Computed values

Crystal  Symmetry  System  Method  Remark  Volume per atom [Å3/atom]  measured
MoSiC₂  P4̄m2, No. 115  pressure: 2.5 GPa  PBEsol  -  11.5  -
W₂TiTe₆  P6̄m2, No. 187  -  r2SCAN+rVV10  -  27.3  -
Ga6Al2Se5S3  P3m1  at 3 GPa  HSE06+D3  -  21.9  -
Au₇Ni₂  P3̄1m, No. 162  uniaxial [11̄00] strain of -1.5%  r²SCAN  -  16.0  -
Ru4PtCu3Al8  Amm2  -  r²SCAN  -  13.3  -
V₆O  P3̄1m, No. 162  -  r2SCAN-L  -  12.5  -
MgS₂  Pa3̄, No. 205  -  PBEsol  -  18.6  -
cubic pyrochlore calcium pyrotantalate  -  uniaxial [111] strain of -0.8%  r²SCAN  -  12.9  unstrained Ca2Ta2O7 (Fd-3m): volume 12.67 Å³/atom (diffraction)
WZnAl₂  I4/mmm, No. 139  -  PET-OMAD-S (machine-learned potential)  -  14.5  -
Cu₂Ge  Fm3̄m, No. 225  -  PBEsol  -  14.6  -
C₄H₉NO₂Te  P1̄, No. 2  -  HSE06+D3  -  9.8  -
MnFe₂Al₄  R3̄m, No. 166  pressure: 15 GPa  PBEsol  doubtful  12.0  -
NaLiCoS₂  Cm, No. 8  -  PET-OMat-S (machine-learned potential)  -  17.8  -
Sr₁₂Si₃GeO₄  Pm, No. 6  uniaxial [001] strain of +1.5%  PBEsol  -  25.2  -
La₂InO₂  I4/mmm, No. 139  (001) in-plane biaxial strain of +1.6%  PET-OMAD-S (machine-learned potential)  -  23.6  -
Mn₂AlZn  P4/mmm, No. 123  -  AM05  -  12.7  -